DFT results

PBEsol predicts that Ru3Pd3Al5Sn (Cmm2, No. 35) ((001) plane strained biaxially by -1%) has a density of states within about 0.4 eV of the Fermi level of 0.271 states/eV per atom, an energy relative to the unstrained cell of 2.906 meV/atom and a mean in-plane stress, positive in tension of -3.223 GPa.
DD-r²SCANH gives C22H12N2O2S (P-1, No. 2) (under an applied pressure of 1 GPa) a calculated smallest direct gap of 2.246 eV.
LDA gives Fe9Co2Pt (P4/mmm) a net magnetic moment of 2.1 μB per atom.
r2SCAN gives CaVF5 (Immm, No. 71) (remark: not the ground state) a formation energy of -3.6 eV per atom.
r2SCAN gives ordered LaTa0.5Nb0.5O4 (P2, No. 3) (+1.5% shear, axes [100] and [010]) a hole mass (harmonic mean over directions) of 1.940 m_e, an energy relative to the unstrained cell of 0.573 meV/atom and a shear stress of 0.882 GPa.
AM05 predicts that Zr4PtSi4 (C2/m) has a calculated band gap of 0.0 eV.
PBEsol gives InSbSTe2 (Cm, No. 8) a mean distance from the In site to its 6 nearest neighbours of 3.042 Å.
PBEsol predicts that In2Ga4AlSb7 (R3m, No. 160) ((11-20) plane strained biaxially by +3%) has an energy relative to the unstrained cell of 15.56 meV/atom and a mean in-plane stress, positive in tension of 2.672 GPa.
r2SCAN predicts that SnC (P3m1) has a density of 6.478 g/cm³, a mean distance to the nearest neighbour of 2.058 Å, a lattice constant a of 3.151 Å, a lattice constant c of 11.69 Å and a mean distance from the Sn site to its first shell of neighbours of 2.141 Å.
HISS+SOC predicts that B2 RuAl ((110) plane strained biaxially by +0.8%) has a volume of 13 Å³ per atom. In experiments on unstrained RuAl (Pm-3m), the volume is 13.39 Å³/atom (diffraction).
BEEF-vdW gives NiCo2Ir2ZnGa2 (P4mm) a density of states within about 0.2 eV of the Fermi level of 0.525 states/eV per atom, a spin polarisation near the Fermi level of -38.02 % and a largest spin moment on one atom of 0.972 μB.
HSE06+D3(BJ) predicts that Zn4SbP3Cl4 (Cm, No. 8) has a calculated band gap of 1.5 eV.
r2SCAN gives CuAgSb2O4 (P1, No. 1) a mean electron effective mass of 0.66 electron masses.
SevenNet-0 (machine-learned potential) gives PdNiCuSb (Pmmm, No. 47) a formation energy of -0.2 eV per atom.
optB88-vdW gives Sc3In3SnSe8 (R-3m) a density of states within about 0.4 eV of the Fermi level of 0.211 states/eV per atom.
PBEsol+D3 predicts that ordered Mg0.5Cd0.25Zn0.25Te (I-42m, No. 121) has a formation energy of -0.5 eV per atom.